Crystal & Space group & Method & Atomic volume [Å³/atom] & measured \\
\hline
GeSi$_3$C$_3$Sn & P3m1 & GGA-PBEsol & 14.0 & - \\
PtSb$_2$ (platinum diantimonide) & P$\bar{3}$m1 & PET-OMAD-S (machine-learned potential) & 23.3 & PtSb2 (Pa-3): volume = 22.28 Å³/atom (diffraction) \\
HfTi & C2 & PET-OMat-S (machine-learned potential) & 20.0 & - \\
AlGaS$_3$ & Cm & GGA-PBEsol & 18.9 & - \\
ordered Si$_{0.75}$Ge$_{0.25}$O$_2$ & C2 & GGA-PBE & 15.4 & - \\
tetragonal bismuth chloride oxide & P4/nmm & PBE+D3(BJ) & 18.6 & volume = 18.52 Å³/atom (diffraction) \\
ordered InSb$_{0.5}$As$_{0.5}$ & P$\bar{4}$m2 & r²SCAN & 31.8 & - \\
PbMgO$_3$ & R3c & GGA-PBEsol & 12.1 & - \\